Computed values

PBE gives zinc-blende CdSe(110) (4.4 Å film) a CBM depth below vacuum of 3.9 eV. In experiments on CdSe (wurtzite, P63mc), the electron affinity is 4.95 eV (300 K).
MACE-MPA-0 (machine-learned potential) predicts that orthorhombic tridymite (SiO2) (C222_1, no. 20) has a volume per atom of 16 Å³ per atom. In the lab, it shows a volume of 15.08 Å³/atom (diffraction).
PBE gives a (001)-oriented film of Co2Pd (about 12 Å thick ({110} on the underlying cubic axes), with Fe for the outermost Co) a calculated band gap Eg of 0.0 eV.
PW91 predicts that a (100) film of CoNi3Si4 (about 8 Å thick (on the ordered crystal's own axes), with Ge for the outermost Si) has an electronic density of states near the Fermi level (within about 0.2 eV) of 0.436 states/eV per atom.
r2SCAN predicts that a two-dimensional (2D) nanosheet of MnPS3 (remark: not the ground state) has a CBM depth below vacuum of 5.0 eV.
LDA predicts that Nb3Sb (P4_2/mmc, no. 131) (under -1.6% of biaxial strain in the (001) plane) (remark: doubtful) has an electronic density of states near the Fermi level (within about 0.4 eV) of 0.566 states/eV per atom.
PBE gives ordered NbAs0.5P0.5(010) (Cm, no. 8) (6.8 Å film) a mean distance to the closest neighbouring atom of 2.489 Å, an extent of the slab's atomic coordinates along the surface normal of 5.565 Å and a closest atom–atom distance of 2.408 Å.
LDA predicts that Cu2Al3(0001) (P-3m1, no. 164) (15.0 Å film) (remark: doubtful) has an electronic density of states near the Fermi level (within about 0.2 eV) of 0.306 states/eV per atom.
r2SCAN predicts that a neutral scandium monovacancy (V_Sc) in Mg2Sc (P6_3/mmc, no. 194) (24-atom cell) has an electronic density of states near the Fermi level (within about 0.4 eV) of 0.966 states/eV per atom.
PBE+D3(BJ) predicts that a neutral native tin interstitial (Sn_i) in tetragonal SnO (32-atom cell, O-rich) has a defect formation energy of 6.5 eV.
HSE06@PBE predicts that zinc-blende GaP(110) (5.8 Å film) has a CBM depth below vacuum of 4.7 eV. When the (110) surface of GaP (F-43m) is measured, the electron affinity is 3.74 eV ((110) face, photoemission ionisation energy less the band gap).
PBEsol predicts that Ni3TeO6 (R3, no. 146) (remark: not the ground state) has an a of 5.088 Å and a length of lattice vector c of 13.67 Å. Measurements on it find a = 5.103, c = 13.755 Å (diffraction).
HSE06@PBE gives neutral arsenic on the gallium site (As_Ga) in Ga2AlAs3 (Imm2, no. 44) (30-atom cell) a calculated max. energy gap near EF of 0.727 eV and a calculated energy of the lowest unoccupied state relative to the highest occupied state of 0.727 eV.
PBEsol gives tellurium substituting for chlorine (Te_Cl) in ordered Cs0.5Rb0.5Cl (P4/mmm, no. 123) (1 in 16) (remark: doubtful) a maximum site-projected spin moment of 0.421 Bohr magnetons.
PBE gives a neutral carbon monovacancy (V_C) (site 2 of 2) in ordered Ge0.5Si2.5C (Pmm2, no. 25) (32-atom cell) an electronic density of states near the Fermi level (within about 0.4 eV) of 0.165 states/eV per atom.
PBEsol predicts that selenium substituting for iodine (Se_I) (4-fold site) in RbPb2I5 (I4/mcm, no. 140) (10% Se) has a net magnetic moment of the simulation cell (spin only) of 1 Bohr magnetons and a maximum site-projected spin moment of 0.433 Bohr magnetons.